With DFT-PBEsol, we obtain for Zr₃C (space group R3̄m, no. 166) an elastic stiffness constant C13 of 60.50 GPa, an elastic stiffness constant C33 of 170.8 GPa, an elastic stiffness constant C44 of 13.61 GPa and a Hill-averaged Poisson ratio of 0.347. Calculations on titanium substituting for lutetium in KLi₂LuSb₂ (space group P3̄m1, no. 164) (1-in-4 replacement) with r²SCAN+rVV10 (remark: doubtful: the moment doesn't fit the electron count, so bands are partly filled on this k-mesh) yield a net spin magnetisation per cell of 1.281 μB and a maximum site-projected spin moment of 1.414 μB. With MS-B86bl, we obtain for L12 Fe₃Ge an average DOS within approximately ±0.4 eV of the Fermi level of 0.639 states/eV per atom, an electron spin polarization in an energy window around EF of -23.85 % and a maximum site-projected spin moment of 2.240 μB. Experimentally, Fe3Ge (Pm-3m) has an ordered moment of 2.2 μB (for Fe, by magnetisation measurements). Calculations on the (101̄0) surface of Ti₂Ni₃Cu₃ (space group R32, no. 155) (7.8 Å thick) with SOGGA yield an average DOS within approximately ±0.2 eV of the Fermi level of 0.713 states/eV per atom. Calculations on arsenic substituting for tellurium (site 2 of 2) in Ba₄SeTe₃ (space group Pmmm, no. 47) (1-in-12 replacement) with TM (remark: doubtful: it includes the strain energy of another functional's geometry) yield a substitution energy E_sub of 2.42 eV. With mBEEF, we obtain for bromine substituting for fluorine (next to 2 Cd) in Rb₂MgCdF₆ (space group P4/mmm, no. 123) (1-in-18 replacement) (remark: doubtful: it includes the strain energy of another functional's geometry) a substitution energy E_sub of 3.40 eV. With DFT-PBEsol, we obtain for silicon substituting for gallium in V₆CrGa (space group Pm3̄, no. 200) (1-in-4 replacement) an average DOS within approximately ±0.4 eV of the Fermi level of 1.015 states/eV per atom. Calculations on Ni₅Al₃ (space group Cmmm, no. 65) with DFT (LDA) yield an average DOS within approximately ±0.4 eV of the Fermi level of 0.456 states/eV per atom. Calculations on Ge₇Si₃ (space group I4̄m2, no. 119) with DFT (r2SCAN) yield a calculated widest DOS gap near the Fermi level EF of 0.629 eV and a calculated energy separation between the highest filled and lowest empty states of 0.629 eV. Calculations on the (100) surface of SrCo₂PAs (space group I4mm, no. 107) (5.7 Å thick) with hybrid DFT (HSE06) (remark: doubtful) yield an E_vac − EF of 3.59 eV. Calculations on the (110) surface of α-lithium magnesium nitride (space group F4̄3m, no. 216) (3.5 Å thick) with DFT-PBEsol yield an electron affinity (EA) of 2.29 eV. Calculations on iodine substituting for tellurium (site 1 of 3) in WMoSTe₃ (space group Cm, no. 8) (1-in-12 replacement) with r²SCAN+rVV10 yield a substitution energy E_sub of 0.51 eV. Calculations on Sn₃S₂SeTe₃ (space group R3, no. 146) with PET-OMat-S (machine-learned potential) (remark: doubtful: it includes the strain energy of another functional's geometry) yield a ΔHf of -0.16 eV per atom. With r²SCAN+SOC, we obtain for a neutral vacancy on the tellurium sublattice (4-fold site) in BaMo₆Te₈ (space group R3̄, no. 148) (30-atom simulation cell) (remark: doubtful: the average over energy may be far from the value at the Fermi level itself, and can even change the other way) an average DOS within approximately ±0.4 eV of the Fermi level of 0.336 states/eV per atom. With MS1, we obtain for the (010) surface of BaCuCrTe₃ (space group P2₁/m, no. 11) (10.5 Å thick) a maximum site-projected spin moment of 3.314 μB. With SevenNet-l3i5 (machine-learned potential), we obtain for YBi₃O₄Se₂ (space group Amm2, no. 38) a G_VRH of 25.87 GPa, a Young's modulus E in the Hill approximation of 69.46 GPa, a maximum zone-centre phonon frequency ω_max of the modelled cell of 501.2 cm^-1, an energy relative to the composition-weighted average of Bi₂O₂Se and Y₂O₂Se in their I4/mmm forms of 2.187 meV per atom, a Hill-averaged Poisson ratio of 0.342 and a polycrystalline P-wave velocity of 3.619 km/s. Calculations on Mn substituting for V (next to 2 Ti, 3 V and 9 W) in Ti2V5W5 (space group P3m1) (1 in 15) with SevenNet-l3i5 (machine-learned potential) yield a substitution energy E_sub of -0.10 eV. Calculations on zinc substituting for palladium in Ti₆PdAu (space group Pm3̄, no. 200) (1-in-4 replacement) with MS-PBEl (remark: doubtful: it includes the strain energy of another functional's geometry) yield a substitution energy E_sub of 0.94 eV. With SCAN, we obtain for indium substituting for aluminum in TiAuAl (space group I4mm, no. 107) (1-in-9 replacement) (remark: doubtful: it includes the strain energy of another functional's geometry) a substitution energy E_sub of 0.90 eV. Calculations on the (110) surface of AuAgSb (space group F4̄3m, no. 216) (9.1 Å thick) with optB88-vdW (remark: doubtful) yield an average DOS within approximately ±0.2 eV of the Fermi level of 0.406 states/eV per atom. Calculations on chalcopyrite CuBSe₂ with DFT-PBEsol yield an elastic stiffness constant C44 of 66.14 GPa, a Hill-averaged Poisson ratio of 0.279, a polycrystalline P-wave velocity of 5.429 km/s, a polycrystalline transverse sound velocity of 3.005 km/s and a θD from elastic constants of 390.6 K. With DFT (r2SCAN), we obtain for the (100) surface of Mg2AgAlS4 (space group I-42m) (5.7 Å film) an ionization potential of 6.35 eV. With rMS-RPBEl, we obtain for the (101̄0) surface of HfMo₂N₃ (space group P6₃22, no. 182) (8.7 Å thick) an average DOS within approximately ±0.2 eV of the Fermi level of 0.459 states/eV per atom. Calculations on Hf2Zr3C5 (space group C2/m) with DFT (r2SCAN) yield a lattice parameter a of 10.98 Å, a b of 3.312 Å and a unit cell dimension c of 8.111 Å.